{"compound": "AlAs (aluminum arsenide)", "space_group": "#205", "method": "DFT (r2SCAN)", "volume per atom [Å³/atom]": 21.1, "measured": "AlAs (F-43m): volume 22.67 Å³/atom (diffraction)"}
{"compound": "AgAlO2 (silver aluminate)", "space_group": "#194", "system": "biaxially strained by +0.5% in the (0001) plane", "method": "DFT-PBEsol", "remark": "doubtful", "hole effective mass (harmonic mean over directions) [m_e]": 1.998}
{"compound": "Co3LiO6", "space_group": "#12", "method": "DFT-PBE", "maximum site-projected spin moment [μB]": 0.536}
{"compound": "MgO6Sn2Zn", "space_group": "#146", "system": "under 6 GPa", "method": "SevenNet-0 (machine-learned potential)", "volume per atom [Å³/atom]": 11.4}